DFT results

1. CdSe4Sn3 (P4mm): rev-vdW-DF2 average volume per atom 27 Å³ per atom
2. cubic CsGeBr3 (Pm-3m): GGA-PBEsol average volume per atom 33 Å³ per atom
3. CoZn (P-6m2), +0.75% biaxial strain parallel to (0001): CHGNet 0.3.0 (machine-learned potential) average volume per atom 12 Å³ per atom
4. AgIn2Sn2 (Fmm2): TPSS average volume per atom 25 Å³ per atom
5. Cs2LiInI6 (P4/mmm), at 0.5 GPa: CHGNet 0.3.0 (machine-learned potential) average volume per atom 43 Å³ per atom
6. hexagonal diamond silicon (P63/mmc), +3.6% biaxial strain parallel to (0001): spline MEAM (force field) average volume per atom 21 Å³ per atom; vs measured: unstrained Si (Fd-3m): volume 20.02 Å³/atom (diffraction)
7. As2Pd2Sr (I4/mmm): MS2 average volume per atom 20 Å³ per atom
8. CaZnAsI (Pmm2): PET-MAD-S 1.6 (machine-learned potential) average volume per atom 35 Å³ per atom
9. Ni4GeSi3 (Pm), at 4 GPa: GGA-PBE average volume per atom 12 Å³ per atom
10. SnPtS4 (P3m1), -2.4% uniaxial strain along [11-20]: PET-OMat-S+D3(BJ) (machine-learned potential) average volume per atom 20 Å³ per atom
11. ilmenite cadmium metastannate (R-3), +1.5% biaxial strain parallel to (11-20): PET-MAD-S 1.6 (machine-learned potential) average volume per atom 13 Å³ per atom
12. CrMoSb4 (P2/m), -1.5% biaxial strain parallel to (001): GGA-PBEsol average volume per atom 22 Å³ per atom
13. Ba2O9SrTi3 (P3m1), [1-100] axis strained uniaxially by +1%: rigid-ion Morse (force field) (remark: doubtful) average volume per atom 13 Å³ per atom
14. ordered Sn0.5Ge0.25Si0.25 (P-4m2): PBE+D3 average volume per atom 29 Å³ per atom
15. ordered Cd0.5Zn0.5S (P3m1): GGA-PBEsol average volume per atom 22 Å³ per atom
16. C3Pb2Si3Sn2 (R3m): LDA average volume per atom 18 Å³ per atom
17. ordered CdTe0.5Se0.5 (Cm), [010] axis strained uniaxially by -1.5%: vdW-DF-cx average volume per atom 31 Å³ per atom
18. AgP2Ta (R-3m): SevenNet-0 (machine-learned potential) average volume per atom 18 Å³ per atom
19. W4Ti (R-3m): GGA-PBE average volume per atom 16 Å³ per atom
20. hcp lanthanum, [11-20] axis strained uniaxially by -2.4%: GGA-PBEsol average volume per atom 34 Å³ per atom; vs measured: unstrained La (Fm-3m): volume 37.13 Å³/atom (diffraction)
21. CaCdO3Zn (P3m1), -3% biaxial strain parallel to (0001): SevenNet-l3i5 (machine-learned potential) average volume per atom 15 Å³ per atom
22. Ti4InAl3 (Cmmm): PET-OMAD-S (machine-learned potential) average volume per atom 16 Å³ per atom
23. CuRu (P-6m2): SevenNet-0 (machine-learned potential) average volume per atom 13 Å³ per atom
24. rutile SnO2 (P42/mnm), started as Pnnm: PET-MAD-S 1.6 (machine-learned potential) average volume per atom 12 Å³ per atom; vs measured: volume 11.92 Å³/atom (diffraction)